ScYAl2O6 (space group P-3m1)
functional: PBEsol0
calculated direct band gap: 6.446 eV

In4GaN2As3 (space group R3m, #160)
functional: DFT (PBE)
mean atomic volume: 23.4 Å³ per atom

trigonal Te (space group P3121), +4.5% shear strain between [1-100] and [0001]
functional: PBE+D3(BJ)
remark: doubtful
avg. NN distance r_NN: 2.901 angstrom
shortest bond length from Te to its first coordination sphere: 2.899 angstrom
maximum first-shell Te–neighbour separation r_max: 2.905 angstrom

FePtNi6 (space group Fm-3m, #225)
functional: MACE-MPA-0 (machine-learned potential)
bulk modulus K: 216 GPa

TiTa (space group Cmmm, #65)
functional: SCAN
remark: doubtful: it includes the strain energy of another functional's geometry
total-energy difference E − E_P-6m2: -102.2 meV atom⁻¹

FeCoGa2 (space group Pmc21)
functional: SevenNet-0 (machine-learned potential)
mean atomic volume: 12.7 Å³ per atom

ordered HgS0.5Se0.5 (space group Amm2, #38)
functional: DFT-LDA
remark: doubtful: it includes the strain energy of another functional's geometry
formation energy: 0.00 eV atom⁻¹

Ga5P4As (space group R3m), +0.8% uniaxial strain along [1-100]
functional: SevenNet-l3i5 (machine-learned potential)
mean atomic volume: 21.4 Å³ per atom

α-NiS, (0001)-plane biaxial strain: +1%
functional: RPBE
remark: without LO-TO splitting
ω_max(Γ): 281 cm^-1
experimental value: unstrained NiS (R3m): highest zone-centre phonon 370 cm⁻¹ (Raman)

InAl2N3 (space group P3m1, #156), uniaxial strain ∥ [11-20]: +3%
functional: DFT (PBEsol)
calculated VBM–CBM gap: 0.95 eV

CsCl-type KI, (110)-plane biaxial strain: +2.4%
functional: DFT-LDA
electron effective mass m*: 0.27 m_0
experimental value: unstrained KI (Fm-3m): electron mass 0.4 m_e (band mass, cyclotron resonance)

Ta5NbC3 (space group Cm, #8), (100)-plane biaxial strain: -3%
functional: r2SCAN meta-GGA
D(E) averaged from about 0.2 eV below to about 0.2 eV above E_F: 0.214 states/eV per atom
E(ε) − E(0): 43.67 meV atom⁻¹
⟨σ_∥⟩ (tension positive): -17.67 GPa

Hf4PtSi3 (space group Pm, #6), (001)-plane biaxial strain: +4.5%
functional: DFT (PBE)
D(E) averaged from about 0.2 eV below to about 0.2 eV above E_F: 0.620 states/eV per atom
E(ε) − E(0): 48.50 meV atom⁻¹
⟨σ_∥⟩ (tension positive): 8.936 GPa

β-Co
functional: DFT-LDA
total magnetic moment per atom: 1.54 μ_B/atom
experimental value: saturation moment per atom 1.7 μB (fcc, approximate value)

alpha-BeCl2 (space group Ibam, #72), (100) biaxial strain, ε_∥ = +2%, ε_⊥ = 0
functional: r2SCAN+D3(BJ)
avg. NN distance r_NN: 2.034 angstrom
shortest bond length from Be to its first coordination sphere: 2.034 angstrom
maximum first-shell Be–neighbour separation r_max: 2.034 angstrom

InSe (space group I4/mcm, #140)
functional: r2SCAN meta-GGA
mean atomic volume: 28.3 Å³ per atom